Computed values

When Se<sub>Te</sub> in sphalerite-type zinc telluride (1 in 16) is calculated with LDA, the lattice parameter a is 5.979 angstrom, the ⟨d⟩ from the doped site to its 4 NNs is 2.454 angstrom and the atomic volume change ΔΩ/Ω<sub>0</sub> is -1.281 %.
We ran HSE06@PBE on orthorhombic cesium lead tribromide and found that its calculated lowest direct band-gap energy E<sub>dir</sub> is 3.748 eV.
When 1T-germanium diiodide is calculated with rSCAN, the calculated E<sub>gap</sub> is 2.20 eV. In experiments on it, the band gap is 2.59 eV (optical measurement).
We ran PBE+D3(BJ) on an ultrathin sheet of 2H-gallium(II) sulfide (1 layer) (remark: doubtful) and found that its hole eff. mass (directional harmonic avg.) is 3.651 m₀.